Calculated properties

| compound | symmetry | case | method | result | measured |
|---|---|---|---|---|---|
| Cr2CuNaS4 | Ima2 | - | r²SCAN | crystal density 3.91 g/cm3; E_coh 3.94 eV atom⁻¹ | - |
| AlCNi3 | Pm-3m | - | r²SCAN | magnetization M 0.00 Bohr magnetons per atom | - |
| K3MoO8Re | R3m | - | r²SCAN | atomic volume 17.2 Å^3/atom | - |
| Cl3Ti | C2/m | - | r2SCAN+U+rVV10 | atomic volume 24.2 Å^3/atom | volume 23.39 Å³/atom (diffraction) |
| CrF6Rh | R-3 | - | GGA-PBE | calculated direct band gap 0.99 eV | - |
| Au4MgSn5 | P3m1 | - | r²SCAN | formation enthalpy -0.20 eV atom⁻¹ | - |
| FeCo2B | Pmc21 | - | GGA-PBE | formation enthalpy -0.20 eV atom⁻¹ | - |
| Au2NbRbTe4 | P2 | no spin | HSE | calculated energy gap 0.29 eV | - |